Computed values

| formula | symmetry | system | experiment | method | remark | result |
|---|---|---|---|---|---|---|
| V2Sc | P6/mmm | +2% biaxial strain in the (0001) plane | - | DFT-PBEsol | - | electronic density of states near the Fermi level (within about 0.2 eV) 1.076 states/eV per atom; Fermi velocity averaged over the Fermi surface 2.627 10⁵ m/s; average of the two in-plane principal stresses (tension taken as positive) 4.755 GPa |
| PbSb2O6 (lead metaantimonate) | Pmma | - | PbSb2O6 (P-31m): band gap 3.54 eV (powder, UV-vis diffuse reflectance) | DFT-PBEsol | - | calculated bandgap energy 1.59 eV |
| Pd3SnTe6 | R3m | - | - | MACE-MPA-0 (machine-learned potential) | without LO-TO splitting | highest optical phonon frequency at Γ 153 cm-1 |
| Zr2BC | Cmcm | on the lattice of Zr2BN | - | PET-OMat-S (machine-learned potential) | - | bulk modulus B0 218 GPa |
| SnY4N5 | I4/m | - | - | PET-MAD-S 1.6 (machine-learned potential) | - | lowest optical-branch frequency at the BZ center (negative for an imaginary mode) 63.74 cm-1 |
| PuSe | Pm-3m | - | - | DFT-PBEsol | - | magnetic moment per atom 2.97 μ_B/atom |
| ScPS4 | P-1 | -1.5% biaxial strain in the (001) plane | - | r2SCAN+D3(BJ) | - | electron band mass 1.00 m_0 |
| Al2Ni8P | Immm | +1.2% uniaxial strain along [100] | - | MACE-MPA-0 (machine-learned potential) | - | average volume per atom 11.7 Å^3/atom |